Computed values

Within DFT (PBE), the (100) surface of YInN2 (space group P4/nmm) (6.9 Å film) is found to have an IP of 3.87 eV.

Within DFT (PBEsol), monoclinic gallium sesquisulfide is found to have a volume of 21.6 A^3/atom. Experimentally, it has a volume of 21.34 Å³/atom (294 K, diffraction).